Simulation summary

FeIrPdGa in F-43m, #216 | HSE06 hybrid DFT | formation energy from the elements -0.5 eV atom⁻¹
VSe in P63/mmc, +1.2% biaxial strain in the (10-10) plane | HISS (remark: not the ground state) | calculated band gap 2.4 eV
BaGaO3 in Pm-3m, #221 | TPSS | average volume per atom 13 A^3/atom
delafossite ScCuO2 in R-3m, +1.5% biaxial strain in the (0001) plane | HSE06 hybrid DFT | calculated Eg^dir 3.720 eV | hole conductivity effective mass (directional harmonic mean) 3.360 m₀ | strain-induced change in total energy 3.819 meV atom⁻¹ | half-trace of the in-plane stress tensor (compression negative) 3.529 GPa [expt.: unstrained ScCuO2 (3-layer polytype, R-3m): optical gap = 3.88 eV (powder, UV-vis absorption spectra)]
NaBe2Zn2P3 in R3m, #160, ordering with R3m symmetry, 50% of pairs unlike | PBE0-1/3 | absorption edge at α = 10 μm⁻¹ 3.701 eV | reflectivity R(λ = 589 nm) 22.88 % | refractive index at 589 nm 2.834 | extinction coefficient κ (λ = 589 nm) 0.000 | refractive index at 193 nm 3.649 | extinction coefficient κ (λ = 193 nm) 2.908
Ba3Fe2PbO9 in P-3m1, #164 | DFT (PBEsol) (remark: not the ground state) | formation energy from the elements -1.9 eV atom⁻¹
C8H8O2Te2 in P-1, -0.5% biaxial strain in the (001) plane | HSE06+D3 | lattice constant a 4.067 angstrom | b 5.898 angstrom | length of lattice vector c 10.50 angstrom | theoretical density 2.646 g/cc | average nearest-neighbour interatomic distance 1.240 angstrom | minimum first-shell distance around Te 2.066 angstrom
ordered Ga0.5Al0.5N in P-3m1, #164 | HSE06+D3 | calculated band gap 3.6 eV
Ir8Ni in I4/mmm, +1.5% uniaxial strain along [100] | r²SCAN+rVV10 | calculated band gap 0.0 eV
PuIr3B2 in P6/mmm, #191, biaxial ε∥ = +0.8%, (0001) plane | DFT (PBEsol) | lowest zone-centre optic mode frequency (negative when imaginary) 85.87 cm⁻¹
CaMnRuGe2 in I-4m2, #119, parallel spins | WC | density of states within about 0.4 eV of the Fermi energy 0.510 states/eV per atom | spin polarization near the Fermi level -9.37 % | maximum site-projected spin moment 2.628 μ_B
Lu2SiSe in R-3m, #166 | HSE06 hybrid DFT | density of states within about 0.2 eV of the Fermi energy 0.123 states/eV per atom | Voigt–Reuss–Hill shear modulus 48.89 GPa | VRH Young's modulus 118.7 GPa | elastic tensor component C11 127.2 GPa | elastic tensor component C12 36.28 GPa | elastic tensor component C13 41.61 GPa